Simulation summary

Experiment gives RbF (Fm-3m) a volume of 22.43 Å³/atom (diffraction). B1 rubidium fluoride was studied in GGA-PBE, where its atomic volume equals 23.6 Å³/atom.
Within optB88-vdW, SeS2 (C2) is found to have an atomic volume of 24.8 Å³/atom.
Sn-site Al (next to 4 Sn) in Sn3Si7 (#119) (Al doping level: 16.7%) was studied in r²SCAN, where its a-axis length equals 3.988 angstrom, its lattice parameter c equals 29.56 angstrom, its avg. dopant–NN distance (4 neighbors) equals 2.632 angstrom and its lattice volume change on a per-atom basis equals -1.988 %.
Within r²SCAN, Sn-site Bi (site 2 of 2) in PdAuSn8 (#5) (site fraction 1/24) is found to have an electronic DOS in a window of about ±0.4 eV centered on the Fermi energy of 0.390 states/eV per atom.
Within GGA-PBE, a neutral O vacancy (site 1 of 7) in La2Ti2O7 (Cmc21) (44-atom cell, from the pure elements) (remark: doubtful: it includes the strain energy of another functional's geometry) is found to have a formation enthalpy of 5.27 eV.
Within LAK, a neutral In-on-Al antisite (site 2 of 3) in Sc2InAl3N6 (Cm) (36-atom cell, from the pure elements) (remark: doubtful: it includes the strain energy of another functional's geometry) is found to have a formation enthalpy of 3.44 eV.
A sheet of As (Cmce) (1 layer) was studied in LDA, where its VBM depth below vacuum equals 4.89 eV.
Within TPSS, neutral interstitial Li in LiRh (#187) (36 atoms/cell) is found to have an electronic DOS in a window of about ±0.4 eV centered on the Fermi energy of 0.617 states/eV per atom.
HfZrS3O (Amm2) was studied in GGA-PBE, where its electronic DOS in a window of about ±0.4 eV centered on the Fermi energy equals 0.065 states/eV per atom.
AlGaAsSb (#6) was studied in r²SCAN, where its mixing enthalpy with respect to P3m1 Ga2AsSb and P3m1 Al2AsSb equals 4.249 meV atom⁻¹.
When Si (Fd-3m) is measured, the volume is 20.02 Å³/atom (298 K, diffraction). diamond cubic silicon (#227) was studied in GGA-PBEsol, where its atomic volume equals 20.1 Å³/atom.
Zr3TaC4 (#221) was studied in GGA-PBEsol, where its formation enthalpy equals -0.89 eV atom⁻¹.
Within PBE+D3(BJ), Rb3Bi (#194) is found to have an electronic DOS in a window of about ±0.4 eV centered on the Fermi energy of 0.144 states/eV per atom.
Within GGA-PBE, Li2GaAlO4(010) surface (#12) (film 7.1 angstroms in thickness) is found to have a VBM depth below vacuum of 5.78 eV.
Within PBE+D3(BJ), a 2D sheet of WSSe (#160) (N = 3 layers) is found to have a mean nearest-neighbour (NN) spacing of 2.454 angstrom, a thickness between the outermost atoms of 15.68 angstrom and a mean layer spacing of 6.206 angstrom.
Cu2InAlO4 (C2/m) was studied in PBE+D3(BJ) (remark: doubtful: it includes the strain energy of another functional's geometry), where its formation enthalpy equals -1.50 eV atom⁻¹.
Sn substituting for Ge in simple cubic Ge (Pm-3m) (1 in 32) was studied in GGA-PBE, where its substitution energy equals 0.20 eV.
delta′-niobium nitride(10-10) surface (#194) (film 12.8 angstroms in thickness) was studied in r²SCAN, where its mean nearest-neighbour (NN) spacing equals 2.178 angstrom, its vertical distance between the film's topmost and bottommost nuclei equals 11.64 angstrom and its shortest nearest-neighbor distance equals 2.137 angstrom.
Within r²SCAN, CdPbSTe(11-20) surface (#160) (film 6.3 angstroms in thickness) is found to have an EA of 3.06 eV.
Se-site P in WMoSeSTe2 (#156) (site fraction 1/4) was studied in PET-OMat-S (machine-learned potential) (remark: doubtful: it includes the strain energy of another functional's geometry), where its substitution energy equals 0.93 eV.
Within GGA-PBE, a 2D sheet of tungsten ditelluride (WTe2) is found to have a VBM depth below vacuum of 4.64 eV.
TiGeCSi(11-20) surface (#156) (film 5.4 angstroms in thickness) was studied in GGA-PBE (remark: doubtful: it includes the strain energy of another functional's geometry), where its surface energy σ equals 1.10 J/m2.
Within vdW-DF-cx, the (11-20) surface of CoCu (P-6m2) (3.7 Å film) (remark: doubtful: it includes the strain energy of another functional's geometry) is found to have a surface energy σ of 2.65 J/m2.
Se-site S in chalcopyrite silver gallium selenide (site fraction 1/16) was studied in r²SCAN (remark: doubtful: it includes the strain energy of another functional's geometry), where its substitution energy equals -0.16 eV.